trigonal PdTeSe [P3m1, trigonal], Br<sub>Se</sub>, on 1 of 9 sublattice sites
functional: PBE
lattice constant a: 3.959 Å
lattice constant c: 5.082 Å
mean distance from the doped site to its 3 nearest neighbours: 2.744 Å
change in volume per atom: 1.678 %

K₄ZnP₂ [R-3m], (11-20)-oriented surface, film 5.6 angstroms in thickness
functional: PBE
electron affinity: 0.42 eV

Li5TlIn [R3m], Sn substituting for Tl, 1 in 4
functional: MACE-MPA-0 (machine-learned potential)
substitution energy: -0.61 eV

Li2PtF6 [P42/mnm], (001) surface, 4.6 Å film
functional: rSCAN
calculated smallest direct gap: 2.880 eV

Ag2O [P42/nnm], As substituting for O, under -1.6% of biaxial strain in the (001) plane, 1 in 8
functional: PBE
lattice constant a: 4.739 Å
lattice constant c: 5.239 Å
mean distance from the doped site to its 4 nearest neighbours: 2.424 Å
change in volume per atom: 5.962 %

zinc-blende GaSb [F-43m]
functional: r2SCAN
calculated band gap: 0.39 eV
experimental value: band gap 0.81 eV (zincblende, 4 K)

Ge<sub>4</sub>SeS<sub>3</sub>, 2D slab
functional: PBE
ionization energy: 4.80 eV

BaHCl [P4/nmm], (100) surface, 6.6 Å film
functional: rSCAN
electron affinity: 1.09 eV

Si3C5 [P-43m]
functional: PBEsol
calculated band gap: 1.22 eV

tetragonal TiGeSb(100) [P4/nmm, tetragonal], 7.4 Å thick film
functional: PBE
density of states within about 0.2 eV of the Fermi level: 0.750 states/eV per atom

Ti4Si3Ge [Fmmm], Ga substituting for Ge, 1 in 4
functional: PBE
substitution energy: -0.03 eV

w-boron nitride(10-10), 8.8 Å thick film
functional: HSE06@PBE
ionization energy: 7.21 eV

L12 Zn<sub>3</sub>Ti(111) [Pm-3m, cubic], 11.1 Å thick film
functional: MS2
work function: 3.91 eV

Pb3C2Ge [P3m1]
functional: PBE
lattice constant a: 3.983 Å
lattice constant c: 10.33 Å

C54 titanium disilicide(001), 10.7 Å thick film
functional: LDA
work function: 3.95 eV
experimental value: TiSi2 (Fddd): work function 3.95 eV

FeCoNi2 [Pmmm], (110) surface, 6.0 Å film
functional: r2SCAN
work function: 4.98 eV

rhombohedral nickel monoaluminide (NiAl) [R-3m, rhombohedral], (11-20) facet, 6.8 Å thick film
functional: PBEsol
work function: 4.41 eV
experimental value: NiAl (CsCl structure (B2), Pm-3m): work function 4.81 eV ((110) face, photoemission low-energy cutoff)

rhombohedral Al<sub>4</sub>P<sub>2</sub>AsSb [R3m, rhombohedral], S<sub>P</sub> (site 1 of 2), on 1 of 8 sublattice sites
functional: r2SCAN
lattice constant a: 4.036 Å
lattice constant c: 39.28 Å
mean distance from the doped site to its 4 nearest neighbours: 2.482 Å
change in volume per atom: -0.334 %

trigonal Al<sub>3</sub>YN<sub>4</sub> [P3m1, trigonal]
functional: PBE
lattice constant a: 3.277 Å
lattice constant c: 10.67 Å
density: 3.779 g/cm³
mean distance to the nearest neighbour: 1.944 Å
shortest distance between two atoms: 1.896 Å

FeB-type HfSi [Pnma], neutral Si vacancy, 32-atom cell
functional: optB88-vdW
density of states within about 0.4 eV of the Fermi level: 0.416 states/eV per atom

theta-Al2O3 [C2/m], (001) surface, 5.4 Å film
functional: SevenNet-l3i5+D3(BJ) (machine-learned potential)
surface energy: 1.27 J/m2
experimental value: Al2O3 (phase not stated): mean surface energy 0.905 J/m² (polycrystal)

orthorhombic MoW<sub>2</sub>Si<sub>6</sub>(001) [C222, orthorhombic], 19.9 Å thick film
functional: r2SCAN+rVV10
calculated band gap: 0.00 eV

rock salt zinc monoxide [Fm-3m, cubic]
functional: PBEsol
shear modulus (Hill average): 64.28 GPa
Young's modulus (Hill average): 171.7 GPa
elastic constant C11: 287.8 GPa
elastic constant C12: 117.8 GPa
elastic constant C44: 53.24 GPa
Poisson's ratio (Hill average): 0.336
experimental value: ZnO (P63mc): shear modulus 44.2 GPa; ZnO (wurtzite, P63mc): Young's modulus 124 GPa (Voigt average from measured single-crystal stiffnesses), Poisson's ratio 0.353 (single crystal, 298 K, Hill average from single-crystal constants, ultrasonic pulse)

Ge₃SSeTe [P3m1], 2D slab, layer count 1
functional: rev-vdW-DF2
cleavage energy: 0.94 J/m2